Calculated properties

When ordered Na0.75Li0.25Br in P-43m, cubic is calculated with MACE-MPA-0 (machine-learned potential), the formation enthalpy is -1.65 eV per atom.
When ordered Ge0.5Si0.5C in P3m1, trigonal ((0001)-plane biaxial strain: +2%) is calculated with PET-OMat-S+D3(BJ) (machine-learned potential), the cell volume per atom is 11.5 A^3/atom.
We ran rev-vdW-DF2 on ZrCSi2Te8 in P3m1, trigonal and found that its cell volume per atom is 56.7 A^3/atom.
When Zr3TiO8 in I-42m (+2% biaxial strain in the (110) plane) is calculated with PBEsol, the lattice parameter a is 5.012 angstrom, the c is 10.59 angstrom, the theoretical density is 5.618 g/cc, the average nearest-neighbor distance ⟨dNN⟩ is 1.975 angstrom, the distance from oxygen to the closest atom in its first coordination shell is 1.838 angstrom and the longest O bond length in the first coordination shell is 2.263 angstrom.
As measured, unstrained C (Fd-3m) has a volume of 5.67 Å³/atom (diffraction). When C (carbon) in R-3m, rhombohedral (+1% [1-100] uniaxial strain) is calculated with vdW-DF2, the cell volume per atom is 9.3 A^3/atom.
We ran PBEsol on Al2ZrO5 in Cmcm, orthorhombic and found that its hole effective mass (harmonic mean over directions) is 1.134 m0.
We ran GW (G₀W₀@PBE) on ZrSiC2 in P3m1, trigonal and found that its calculated smallest valence-to-conduction band gap at the same k-point is 1.370 eV.
When BiAlO3 in R3m is calculated with rSCAN, the formation enthalpy is -1.86 eV per atom.
When Pb2GeS2Se in P3m1, trigonal is calculated with PBE, the hole effective mass (harmonic mean over directions) is 0.185 m0.
We ran PET-OMAD-S (machine-learned potential) on ordered Ga0.25In0.25Al0.5N in P2/m, monoclinic and found that its cell volume per atom is 9.7 A^3/atom.
When SrInGe in Pnma (+3% uniaxial strain along [100]) is calculated with revPBE, the DOS near EF (about ±0.4 eV) is 0.351 states/eV per atom.
When Li2ZrTeO6 in R3, rhombohedral ((0001)-plane biaxial strain: +0.8%) is calculated with PBE, the electron effective mass is 0.77 m0.
We ran PBE on LaRu4P12 in Im-3 (-1% biaxial strain in the (001) plane) and found that its DOS near EF (about ±0.4 eV) is 0.180 states/eV per atom, its elastic strain energy is 3.241 meV per atom and its direction-averaged in-plane stress σip (positive for tension) is -3.368 GPa.
We ran vdW-DF-cx on SnGeS2 in Cmc21 and found that its electron effective mass is 0.33 m0.
We ran PBEsol on Hf2RuNb2N5 in R3m, rhombohedral and found that its theoretical density is 11.16 g/cc, its average nearest-neighbor distance ⟨dNN⟩ is 2.175 angstrom, its lattice parameter a is 3.160 angstrom, its c is 36.85 angstrom and its mean distance between the ruthenium site and the 6 closest atoms is 2.131 angstrom.
We ran PET-OMAD-S (machine-learned potential) on D022 NbAl3 in I4/mmm and found that its formation enthalpy is -0.42 eV per atom.
We ran PBEsol on TaMo in Pm-3m, cubic (+1.8% shear, axes [001] and [110]) and found that its DOS near EF (about ±0.2 eV) is 0.588 states/eV per atom, its average vF is 7.978 10⁵ m/s, its elastic strain energy is 0.664 meV per atom and its shear stress τ is 0.889 GPa.
We ran r²SCAN on half-Heusler NbCoSb in F-43m (remark: without LO-TO splitting) and found that its ω_max(Γ) is 226 cm⁻¹.
We ran LDA on PbVS3 in P6_3/mmc, hexagonal and found that its DOS near EF (about ±0.2 eV) is 0.697 states/eV per atom, its spin polarisation near the Fermi level is 62.38 % and its maximum site-projected spin moment is 0.399 μ_B.
We ran MACE-MPA-0 (machine-learned potential) on ordered MgS0.6Se0.2Te0.2 in Imm2, orthorhombic and found that its bulk modulus B0 is 48 GPa.
When ordered Hf0.25Zr0.25Ti0.5W2 in P3m1, trigonal ((0001)-plane biaxial strain: +1.2%) is calculated with PET-MAD-S 1.6 (machine-learned potential), the elastic strain energy is 5.428 meV per atom and the direction-averaged in-plane stress σip (positive for tension) is 4.066 GPa.
When TlCl (Pm-3m) is measured, the smallest direct gap is 3.42 eV. When TlCl (thallous chloride) in Fm-3m, cubic is calculated with LDA, the calculated smallest valence-to-conduction band gap at the same k-point is 1.859 eV.
When Sr2TiZrO6 in P4/mmm (on the lattice of Ca2TiZrO6) is calculated with r2SCAN+rVV10, the electron effective mass is 0.62 m0.
When MoGe2 (Pnma) is measured, a = 6.343, b = 3.451, c = 8.582 Å (diffraction, on the paper's own axes). When unstrained MoGe2 (β, MoSi2 type, I4/mmm) is measured, the density is 8.91 g/cm³ (X-ray). When MoGe2 (molybdenum digermanide) in Pnma, orthorhombic ((001)-plane biaxial strain: -3%) is calculated with PBEsol, the lattice parameter a is 6.133 angstrom, the b is 3.332 angstrom, the c is 8.700 angstrom, the theoretical density is 9.013 g/cc, the average nearest-neighbor distance ⟨dNN⟩ is 2.545 angstrom and the distance from molybdenum to the closest atom in its first coordination shell is 2.572 angstrom.